K2NiF4-type K2MnF4, -0.75% uniaxial strain along [110]
functional: r2SCAN
magnetic moment: 0.00 Bohr magnetons per atom

anatase TiO2 (I41/amd), -1.5% biaxial strain in the (001) plane
functional: CHGNet 0.3.0+D3(BJ) (machine-learned potential)
atomic volume: 11.4 A^3/atom
experimental value: unstrained TiO2 (I41/amd): volume 11.35 Å³/atom (298 K, diffraction)

TbV2Fe10 (Immm)
functional: PBE
enthalpy of formation: -0.07 eV atom⁻¹

W3Ag (P2/m, no. 10), -3% uniaxial strain along [010]
functional: PET-OMat-S (machine-learned potential)
atomic volume: 16.4 A^3/atom

GeZn3O4 (P4/mmm, no. 123)
functional: rev-vdW-DF2
calculated VBM–CBM gap: 0.00 eV

LaInPb (I4_1md, no. 109)
functional: LDA
remark: doubtful: it includes the strain energy of another functional's geometry
enthalpy of formation: -0.35 eV atom⁻¹

HfZrV2O8 (Pm, no. 6)
functional: r2SCAN
density of electronic states g(E) within roughly 0.4 eV on either side of the Fermi level: 0.139 states/eV per atom
DOS spin polarization near E_F: 99.39 %
largest single-site spin moment (m_max): 1.069 Bohr magnetons

CdZnSe2 (P6_3mc, no. 186), +1.5% biaxial strain in the (0001) plane
functional: Stillinger-Weber (force field)
energy relative to the unstrained structure: 4.510 meV/atom
average of the two in-plane principal stresses (tension taken as positive): 1.892 GPa